Simulation summary

L12 YPd3 (Pm-3m) by revTPSS → lattice parameter a 4.065 Å [experimental value: a = 4.061 Å (diffraction)]
bismuth copper oxyselenide (BiCuOSe) (P4/nmm) by revPBE+D3 → formation enthalpy -0.7 eV atom⁻¹